vdW-DF3-opt1 run on MoWS3Se (P3m1), at p = 2 GPa finished: cell volume per atom = 17.7 Å3/atom
PET-OMat-S (machine-learned potential) run on FeSi2 (P4/mmm), +2% uniaxial strain along [001] finished: cell volume per atom = 12.7 Å3/atom [experiment: unstrained FeSi2 (P4/mmm): volume 12.88 Å³/atom (diffraction)]
r2SCAN run on BiLi2SbSe4 (P2/m) finished: cell volume per atom = 23.8 Å3/atom
PBEsol run on CrSrO4 (I41/amd) finished: cell volume per atom = 15.3 Å3/atom [experiment: CrSrO4 (P21/c): volume 14.26 Å³/atom (diffraction)]
r2SCAN+D3(BJ)-ATM run on BiVBaO6 (P312) finished: cell volume per atom = 15.5 Å3/atom
r2SCAN run on BeZnSe2 (R3m), +2% uniaxial strain along [0001] finished: cell volume per atom = 20.2 Å3/atom
WC run on NiAs-type BaO (P63/mmc) finished: cell volume per atom = 20.1 Å3/atom
MS-PBEl run on CsKAsF6 (P3m1) finished: cell volume per atom = 20.6 Å3/atom
SevenNet-l3i5 (machine-learned potential) run on VNb3C2Si2 (Pm) finished: cell volume per atom = 13.5 Å3/atom
r2SCAN-L run on IrMo2Si3 (P4/mmm) finished: cell volume per atom = 13.7 Å3/atom
GFN1-xTB (tight binding) run on Ga2InP3 (P3m1) finished: cell volume per atom = 23.5 Å3/atom
LDA run on A15 SnMo3 finished: cell volume per atom = 16.0 Å3/atom
SevenNet-l3i5 (machine-learned potential) run on AuAg2NaS2 (C2/m) finished: cell volume per atom = 29.6 Å3/atom
SevenNet-0 (machine-learned potential) run on PdPtAgTa (I-4m2) finished: cell volume per atom = 16.2 Å3/atom
BEEF-vdW run on Au4Pt5 (I4/mmm) finished: cell volume per atom = 17.0 Å3/atom
PET-OMAD-S (machine-learned potential) run on In2Pt (Fm-3m), biaxial ε_∥ = +1.2%, (111) plane finished: cell volume per atom = 21.8 Å3/atom [experiment: unstrained In2Pt (Fm-3m): volume 21.37 Å³/atom (diffraction)]